Simulation summary

We ran GGA-PBE on cubic LaFeO3 (pressure: 2 GPa) and found that its V/N is 11.5 Å3/atom. As measured, LaFeO3 (Pnma) at ambient pressure has a volume of 12.14 Å³/atom (275 K, diffraction).
When SrZrO2Te (P4/mmm) is calculated with LDA, the V/N is 20.2 Å3/atom.
We ran GFN1-xTB (tight binding) on 2H-SiC and found that its V/N is 11.3 Å3/atom. When it is measured, the volume is 10.34 Å³/atom (diffraction).
When β-GaN is calculated with PET-OMAD-S+D3(BJ) (machine-learned potential), the V/N is 11.2 Å3/atom. When GaN (P63mc) is measured, the volume is 11.52 Å³/atom (diffraction).
When Mo6PbS8 (R-3, no. 148) is calculated with LDA, the V/N is 17.9 Å3/atom. When Mo6PbS8 (R-3) is measured, the volume is 18.63 Å³/atom (diffraction).
We ran GGA-PBEsol on CoPdSi2 (P2_1, no. 4) and found that its V/N is 12.2 Å3/atom.
We ran PBE+D3(BJ) on ReSSe (P-3m1, no. 164) and found that its V/N is 17.9 Å3/atom.
When theta-Al2O3 (C2/m) (-1% uniaxial strain along [001]) is calculated with GGA-PBE, the V/N is 9.6 Å3/atom. Experiment gives unstrained Al2O3 (C2/m) a volume of 9.37 Å³/atom (diffraction).
We ran EAM (force field) on PtNi2Al3 (Fmm2, no. 42) (uniaxial strain ∥ [100]: +2.4%) and found that its V/N is 14.6 Å3/atom.
We ran PET-MAD-S 1.6 (machine-learned potential) on Sr2TiNbO6 (P4/mmm) and found that its V/N is 12.6 Å3/atom.
When PrAlGe (I4_1md, no. 109) is calculated with r²SCAN, the V/N is 23.0 Å3/atom. In experiments on it, the volume is 22.07 Å³/atom (diffraction).
We ran LDA on TaNbC2 (P-6m2) and found that its V/N is 11.1 Å3/atom.
When ZrMoN2 (R-3m, no. 166) (pressure: 5 GPa) is calculated with GGA-PBEsol, the V/N is 10.6 Å3/atom.
When dyscrasite (Ag3Sb) (Pmm2, no. 25) is calculated with r²SCAN, the V/N is 19.7 Å3/atom. In the lab, it shows a volume of 18.93 Å³/atom (diffraction).
When ordered PbSe0.25Te0.75 (R-3m, no. 166) ((0001)-plane biaxial strain: +2.4%) is calculated with GFN1-xTB (tight binding), the V/N is 29.4 Å3/atom.
When TiCo2Mn (Fm-3m) is calculated with vdW-DF-cx, the V/N is 12.0 Å3/atom.
We ran PET-MAD-S 1.6 (machine-learned potential) on In2B5AlN8 (P3m1, no. 156) and found that its V/N is 8.6 Å3/atom.
When aphthitalite (K3NaS2O8) is calculated with LAK, the V/N is 14.1 Å3/atom. Experimentally, K3NaS2O8 (P-3m1) has a volume of 14.59 Å³/atom (diffraction).
When WSnS2Te2 (Imm2, no. 44) ((100)-plane biaxial strain: -1%) is calculated with PET-OMat-S (machine-learned potential), the V/N is 29.4 Å3/atom.
We ran GGA-PBEsol on HfSi4C3Ge2 (I-4m2, no. 119) (uniaxial strain ∥ [001]: -3%) and found that its V/N is 14.8 Å3/atom.
When CoPdCu (P-3m1, no. 164) ((0001)-plane biaxial strain: -1.5%) is calculated with EAM (force field), the V/N is 12.6 Å3/atom.
We ran SevenNet-0+D3(BJ) (machine-learned potential) on BiIn2SbTe6 (R3m) (+2% biaxial strain in the (001) plane) and found that its V/N is 31.7 Å3/atom.
We ran SevenNet-0+D3(BJ) (machine-learned potential) on AgInAsCl (I2_12_12_1, no. 24) ((001)-plane biaxial strain: -0.5%) (remark: doubtful: it relaxed to a cell whose proportions differ from the given one's by over 8%) and found that its V/N is 27.4 Å3/atom.
When Bi8S9 (R-3m) is calculated with rVV10, the V/N is 27.9 Å3/atom.